DFT results

GGA-PBEsol gives the cubic YScAgCu (110) surface in F$\bar{4}$3m, no. 216 (7.2 Å thick layer) a density of states N(E) averaged over approximately E$_{F}$ ± 0.2 eV of 1.040 states/eV per atom.

GGA-PBEsol gives S substituting for P (next to 2 Ga and 2 In) in InGaPAs in Pmm2 (1 in 8) (remark: doubtful) an energy of substitution of 0.06 eV.

HSE06 gives the MnP-type PtGe (110) surface (9.4 Å thick layer) (remark: doubtful: it includes the strain energy of another functional's geometry) a surface energy σ of 1.36 J/m^2.

vdW-DF-cx+SOC gives the tetragonal CaCo$_{2}$Sn$_{2}$ (100) surface in I4/mmm, no. 139 (8.3 Å thick layer) a net spin moment of 0.44 μ_B/atom.

r²SCAN+SOC predicts that a neutral N vacancy in Ti3InN2 in P63/mmc (48-atom cell) has a density of states N(E) averaged over approximately E$_{F}$ ± 0.4 eV of 0.513 states/eV per atom.

LDA gives the point defect Cd$_\text{In}$ (site 3 of 4) in trigonal In$_{2}$AlPSb$_{2}$ in P3m1, no. 156 (1/16 substitution) a calculated gap between the highest occupied and lowest unoccupied levels of 0.000 eV.

GGA-PBEsol gives tetragonal W$_{2}$Ir$_{3}$Zn in P4/mmm, no. 123 (remark: doubtful) a density of states N(E) averaged over approximately E$_{F}$ ± 0.4 eV of 0.466 states/eV per atom.

HSE06+D3(BJ) gives the point defect As$_\text{C}$ in rhombohedral Y$_{2}$CBr$_{2}$ in R$\bar{3}$m, no. 166 (1/7 substitution) (remark: doubtful) a net μ$_{spin}$ per cell of 0.500 Bohr magnetons and a largest local spin magnetic moment μ$_{spin}$ of 0.028 Bohr magnetons.

PET-MAD-S 1.6 (machine-learned potential) gives half-Heusler ZrRhSb a v$_{L}$ (polycrystal) of 5.091 km s⁻¹, a polycrystalline transverse sound velocity of 2.714 km s⁻¹ and a Debye temperature Θ$_{D}$ from the average sound velocity of 328.3 K.

GGA-PBEsol gives the point defect Er$_\text{Cd}$ in zinc-blende CdSe in F$\bar{4}$3m, no. 216 (1/16 substitution) a cell parameter a of 6.114 Å, a ⟨d$_{NN}$⟩ (dopant site, 4-fold coordination) of 2.770 Å and a ΔV$_{atom}$/V$_{atom}$ of 1.598 %.

SevenNet-0 (machine-learned potential) predicts that a neutral Mo interstitial in WMoS3Te in R3m (24-atom cell, from the pure elements) (remark: doubtful: it includes the strain energy of another functional's geometry) has an E$_{f}$ of 2.45 eV.

HSE06 predicts that the (100) surface of Rb2MgCl2Br2 in I4/mmm (7.5 Å film) has a calculated minimum direct band gap of 4.825 eV.

WC predicts that the tetragonal BeCN$_{2}$ (100) surface in I$\bar{4}$m2, no. 119 (14.8 Å thick layer) has an ionization energy of 6.09 eV.

HSE06 gives FrZnI3 in Cmc21 a calculated band-gap energy of 4.16 eV.

LDA+U predicts that the neutral point defect V$_\text{S}$ in tavorite-type HFeSO$_{5}$ in C2/c, no. 15 (32-atom simulation cell) (remark: not the ground state; doubtful: the moment doesn't fit the electron count, so bands are partly filled on this k-mesh) has a net μ$_{spin}$ per cell of 19.42 Bohr magnetons and a largest local spin magnetic moment μ$_{spin}$ of 4.309 Bohr magnetons.

r²SCAN+D3(BJ)-ATM gives the neutral point defect V$_\text{Zn}$ (site 3 of 3) in orthorhombic CdZn$_{3}$S$_{3}$Se in Pmm2, no. 25 (32-atom simulation cell) (remark: doubtful: the moment doesn't fit the electron count, so bands are partly filled on this k-mesh) a net μ$_{spin}$ per cell of 1.715 Bohr magnetons and a largest local spin magnetic moment μ$_{spin}$ of 0.207 Bohr magnetons.

AM05 predicts that the (100) surface of Cu2SnS3 in Cmc21 (5.7 Å film) has a CBM depth below vacuum of 4.47 eV.

r²SCAN predicts that Ag1 N1 Ti2 Zr1 in P4/mmm has a heat of formation of -0.85 eV per atom.

r²SCAN gives kermesite (Sb$_{2}$OS$_{2}$) a calculated minimum direct band gap of 1.472 eV.

GGA-PBEsol predicts that the neutral point defect Ti$_\text{Al}$ (next to 5 Al, 8 Co and 1 Ti) in tetragonal TiCo$_{5}$Al$_{4}$ in P4/mmm, no. 123 (40-atom simulation cell) has an average outward displacement of the defect's nearest neighbors of 0.008 Å and a greatest distance moved by any host atom of 0.043 Å.

HISS gives the tetragonal Zr$_{5}$Rh$_{4}$Cu (110) surface in P4/mmm, no. 123 (4.6 Å thick layer) a calculated band-gap energy of 0.00 eV.

MACE-MPA-0 (machine-learned potential) predicts that tetragonal WIrRh$_{3}$Ni$_{3}$ in P$\bar{4}$m2, no. 115 has a cell volume per atom of 13.3 Å^3/atom.

r²SCAN+SOC predicts that Ti3Mo3Al2 in R32 has a density of states N(E) averaged over approximately E$_{F}$ ± 0.2 eV of 1.062 states/eV per atom.

When Mo3Pt (Pm-3n) is measured, the volume is 15.50 Å³/atom (diffraction). HSE06 predicts that A15 Mo$_{3}$Pt has a cell volume per atom of 15.3 Å^3/atom.